{"formula": "rock-salt ScN", "sg": "Fm-3m", "measured": "bulk modulus 221 GPa (powder, synchrotron XRD in a diamond anvil cell to 53.9 GPa)", "xc": "PBE", "compression modulus [GPa]": 193}